Calculated properties

We ran r2SCAN+rVV10 on a (11-20)-oriented surface of rubidium hexafluoroantimonate (RbSbF6) (R-3) and found that its EA (semi-local DFT) is 4.09 eV and its ionization potential (semilocal DFT) is 10.34 eV.
When CeNiBi (P63/mmc) is calculated with r2SCAN+rVV10, the net magnetic moment μ is 0.3 μ_B/atom.
We ran DFT (PBE) on a (101)-oriented surface of Ba3Ca2LaSi3 (Pmmn) and found that its workfunction is 2.3 eV.
We ran VASP (PBEsol, Makov-Payne) on threefold vacancy beside Sn in HfO2 at Δμ(O) = −4 eV (remark: Fermi level 2 eV below the conduction edge) and found that its defect formation energy is 2.77 eV.
We ran r2SCAN+rVV10 on lead fluoride (PbF2) (Fm-3m) and found that its average volume per atom is 17 Å^3/atom. In experiments on it, the volume is 18.02 Å³/atom (diffraction).
We ran DFT (PBEsol) on Ca2H2S3 (P-3m1) and found that its formation energy per atom is -1.3 eV per atom.
When a (001)-oriented surface of ZrS2Br2 (P-1) is calculated with r2SCAN+rVV10, the ionization potential (semilocal DFT) is 6.15 eV and the EA (semi-local DFT) is 4.57 eV.
We ran r2SCAN+rVV10 on La2TiTeS4 (Pnma) and found that its density is 4.96 g/cm^3, its decomposition energy ΔEd (compound minus competing phases) is 60 meV per atom and its cohesive energy (E_coh) is 5.52 eV per atom.
When BaLu2Rh6 (P-3m1) is calculated with DFT (PBE), the average volume per atom is 18 Å^3/atom.
We ran HSE (33% exact exchange) defect energies in mass action on GaP, doped with 10^17.6 cm⁻³ Zn, grown at 900 °C with anion share 0.3 and 10^−2 bar of hydrogen, annealed at 500 °C (remark: an upper limit) and found that its log10 of the number of compensating elementary charges per cm³ is 12.
We ran DFT (r2SCAN) on UFe2As2 (I4/mmm) (no spin) and found that its formation energy per atom is -0.2 eV per atom.
We ran DFT (r2SCAN) on RbCdZrF7 (Cmcm) and found that its density is 4.34 g/cm^3, its decomposition energy ΔEd (compound minus competing phases) is 2 meV per atom and its cohesive energy (E_coh) is 4.80 eV per atom.
When Tl2Ge2S3 (R-3m) is calculated with r2SCAN+rVV10, the formation energy per atom is -0.3 eV per atom.
We ran r2SCAN+rVV10 on ReO3F (Cmc21) and found that its density is 6.71 g/cm^3, its decomposition energy ΔEd (compound minus competing phases) is 30 meV per atom and its cohesive energy (E_coh) is 5.32 eV per atom.
We ran our DFT code (LDA) on Pb in a dilute Ag–Pb alloy at 100 °C and −0.8 GPa (remark: positive pressure is hydrostatic tension) and found that its binding energy of a vacancy to the solute is 0.443 eV, its exchange barrier is 0.385 eV, its relaxation volume of the solute is 9.65 Å3 and its log₁₀ solute diffusivity (cm²/s) is -23.71.
We ran DFT (PBE) on a (110)-oriented surface of Ba2BiSb2 (Immm) (another cut) and found that its E_surf is 0.3 J m-2.
When thallium hexafluoroaluminate (Tl3AlF6) (C2/m) is calculated with hybrid DFT (HSE06), the calculated smallest direct band-gap energy Eg,dir is 5.15 eV.
We ran DFT (r2SCAN) on LiVO2(OH)2 (P21) and found that its calculated smallest direct band-gap energy Eg,dir is 3.84 eV.
When Ba2InO3Cl (P4/nmm) is calculated with r2SCAN+rVV10, the hydrogenic donor ionization energy ED is 28.12 meV, the effective donor Bohr radius aD is 14.9 angstrom and the static permittivity εs in the screened Coulomb potential of a point charge is 17.3.
We ran DFT (r2SCAN) on Y2Zr3C4 (R-3m) and found that its net magnetic moment μ is 0.0 μ_B/atom.
When LiLaSb (F-43m) is calculated with DFT (r2SCAN), the average volume per atom is 26 Å^3/atom.
We ran DFT (PBEsol) on Si-face 3C-SiC(111) with mixed Cl/F/H termination (1/3 ML each) under −2% strain (remark: counted from the hydrogen-terminated face) and found that its Δ(surface stress) is -0.581 N/m.
When LuTeCl (C2/m) is calculated with vdW-DF-cx, the density is 6.13 g/cm^3 and the decomposition energy ΔEd (compound minus competing phases) is 85 meV per atom.
When Mg(fluoropyrazine)(triazine)ZrF6 at −1% strain is calculated with r2SCAN-D4, the −ΔE_ads(CO2) is 63.3 kJ mol⁻¹, the −ΔE_ads(C2H2) is 61.9 kJ mol⁻¹ and the xenon binding strength is 33.9 kJ mol⁻¹.
When sodium complexed with oxygen in AlN is calculated with VASP (PBE+U), the trap level above the valence band edge is 1.612 eV, the h⁺ capture barrier is 0.665 eV, the log10(cp) is -9.57 cm³/s and the radiative electron capture coefficient is 0.178 10⁻¹³ cm³/s.
We ran DFT (PBE) on CaHf2Ge2H (P-4m2) and found that its net magnetic moment μ is 0.0 μ_B/atom.
When a (11-20)-oriented surface of bismuth arsenide (BiAs) (R3m) is calculated with r2SCAN+rVV10, the E_surf is 0.7 J m-2.
We ran DFT (r2SCAN) on CaMgGa (P-62m) and found that its density is 3.08 g/cm^3, its decomposition energy ΔEd (compound minus competing phases) is -16 meV per atom, its cohesive energy (E_coh) is 2.61 eV per atom and its density of states at the Fermi level is 0.53 per eV per atom.
When GaSe grown at 575 °C and anion share 1 with Be and O doping concentrations of 10^18 and 10^16 cm⁻³ is calculated with VASP (PBEsol with hybrid band edges), the decimal logarithm of the hole number density per cubic centimetre is 13.70, the acceptor depth is 0.297 eV, the log10 of the number of compensating elementary charges per cm³ is 17.64 and the supersaturation expressed as a chemical potential difference is 0.934 eV.
We ran r2SCAN+rVV10 on TaNbV2O10 (P21/c) and found that its calculated electronic band gap is 2.6 eV.
When orthorhombic yttrium fluoride is calculated with hybrid DFT (HSE06), the calculated smallest direct band-gap energy Eg,dir is 10.26 eV.
When TlBi (Pm-3m) is calculated with hybrid DFT (HSE06), the formation energy per atom is 0.1 eV per atom.